Relaxed structures from a DFT study of Ti on Ge's site in GeO2 (P3121)

They can include metastable forms and reference structures, such as a clean host or a free molecule. Learned potentials proposed many of the starting structures, and made any amorphous part.

A periodic cell (Ge23O48Ti, charge +2), relaxed in DD-RSH-CAM with forces of up to 0.16 eV/Å left:
72
Lattice="-4.9875 -8.6387 0 -9.9751 0 0 0 0 -11.3487" pbc="T T T"
Ge -8.556 -6.342 -11.33
Ge -11.038 -2.097 -11.282
O -4.292 -4.527 -10.895
O -6.277 -0.279 -10.939
O -9.227 -4.871 -10.753
O -1.689 -0.587 -10.779
O -13.715 -8.296 -10.228
O -8.661 -7.434 -10.018
O -13.832 -6.917 -9.997
O -6.245 -2.889 -10.014
Ti -12.022 -7.746 -9.906
O -11.142 -3.15 -9.9
Ge -5.3 -4.214 -9.496
Ge -2.659 -0.07 -9.463
Ge -10.213 -4.494 -9.412
O -11.182 -5.91 -8.99
O -6.26 -5.549 -9.004
O -3.694 -1.303 -8.896
O -11.745 -8.21 -8.202
O -6.694 -8.156 -8.143
O -4.309 -3.872 -8.144
O -9.321 -4.253 -7.957
Ge -6.116 -6.621 -7.662
Ge -3.726 -2.372 -7.563
Ge -11.145 -6.807 -7.429
O -4.526 -6.799 -7.063
O -9.54 -7.011 -6.905
O -2.169 -2.666 -6.91
O -7.154 -3.007 -6.654
Ge -8.795 -3.406 -6.588
O -7.048 -6.007 -6.321
O -4.687 -1.711 -6.307
O -12.021 -6.039 -6.191
O -9.637 -2.021 -6.095
Ge -8.566 -6.378 -5.668
Ge -3.689 -6.239 -5.68
Ge -6.198 -2.022 -5.587
Ge -1.309 -2.011 -5.594
O -9.193 -4.69 -5.249
O -6.885 -0.503 -5.189
O -4.264 -4.725 -5.125
O -1.816 -0.452 -5.125
O -13.76 -7.337 -4.36
O -8.668 -7.288 -4.237
O -11.305 -3.094 -4.24
O -6.1 -2.913 -4.124
Ge -12.769 -8.624 -3.812
Ge -10.196 -4.263 -3.703
Ge -5.17 -4.292 -3.731
Ge -2.729 -0.014 -3.732
O -6.264 -5.545 -3.289
O -11.109 -5.595 -3.164
O -3.631 -1.365 -3.215
O -8.76 -1.239 -3.171
O -11.721 -8.168 -2.523
O -9.04 -3.853 -2.534
O -6.72 -8.179 -2.428
O -4.119 -3.969 -2.402
Ge -6.173 -6.633 -1.972
Ge -11.078 -6.74 -1.872
Ge -3.491 -2.45 -1.879
Ge -8.533 -2.335 -1.862
O -4.523 -6.774 -1.486
O -6.906 -2.479 -1.362
O -9.488 -6.941 -1.302
O -1.901 -2.747 -1.298
O -6.976 -6.054 -0.569
O -9.423 -1.916 -0.463
O -4.338 -1.82 -0.541
O -12.032 -6.309 -0.419
Ge -3.772 -5.997 -0.196
Ge -5.969 -1.903 -0.048

A periodic cell (Ge23O48Ti, charge +4), relaxed in DD-RSH-CAM with forces of up to 0.38 eV/Å left:
72
Lattice="-4.9875 -8.6387 0 -9.9751 0 0 0 0 -11.3487" pbc="T T T"
Ge -11.085 -2.046 -11.277
O -6.514 -0.356 -10.856
O -4.196 -4.613 -10.827
O -1.79 -0.549 -10.76
O -9.099 -4.787 -10.702
O -8.872 -7.516 -10.05
O -6.3 -3.005 -10.03
Ti -10.804 -7.814 -9.855
O -11.115 -3.091 -9.895
O -13.839 -7.842 -9.821
Ge -5.285 -4.292 -9.523
Ge -10.133 -4.385 -9.397
Ge -2.703 -0.098 -9.402
O -9.041 -0.239 -9.33
O -10.994 -5.915 -9.035
O -6.231 -5.645 -9.05
O -3.862 -1.24 -8.887
O -11.318 -8.215 -8.252
O -6.828 -8.116 -8.086
O -4.353 -3.882 -8.145
O -9.266 -4.184 -7.941
Ge -6.134 -6.611 -7.63
Ge -3.767 -2.384 -7.576
Ge -11.071 -6.721 -7.39
O -4.538 -6.834 -7.069
O -2.143 -2.606 -7.066
O -9.483 -6.889 -6.832
Ge -8.721 -3.326 -6.585
O -7.075 -2.966 -6.603
O -12.074 -5.987 -6.27
O -6.975 -5.952 -6.263
O -4.606 -1.741 -6.231
O -9.624 -1.966 -6.138
Ge -3.709 -6.264 -5.691
Ge -1.313 -2.008 -5.698
Ge -8.492 -6.3 -5.584
Ge -6.124 -2.007 -5.518
O -9.082 -4.591 -5.239
O -6.813 -0.484 -5.154
O -1.85 -0.467 -5.199
O -4.221 -4.756 -5.034
O -13.754 -7.341 -4.363
O -11.346 -3.102 -4.348
O -8.585 -7.26 -4.182
O -6.021 -2.907 -4.04
Ge -12.772 -8.636 -3.817
Ge -10.193 -4.223 -3.803
Ge -2.718 -0.06 -3.787
Ge -5.23 -4.369 -3.722
O -10.895 -5.74 -3.486
O -8.77 -1.282 -3.255
O -6.331 -5.576 -3.237
O -3.684 -1.38 -3.246
O -11.794 -8.138 -2.488
O -9.226 -3.835 -2.463
O -6.702 -8.302 -2.448
O -4.16 -4.029 -2.232
Ge -6.188 -6.754 -1.979
Ge -11.134 -6.639 -2.047
Ge -8.645 -2.309 -1.888
Ge -3.574 -2.324 -1.834
O -4.552 -6.714 -1.483
O -7.032 -2.543 -1.367
O -2.022 -2.704 -1.243
O -9.801 -6.988 -1.012
O -12.074 -5.699 -0.937
Ge -3.755 -5.318 -0.938
O -7.046 -6.199 -0.591
O -9.511 -1.765 -0.512
O -4.516 -1.775 -0.542
Ge -8.613 -6.272 -0.012
Ge -6.147 -1.976 -0.035
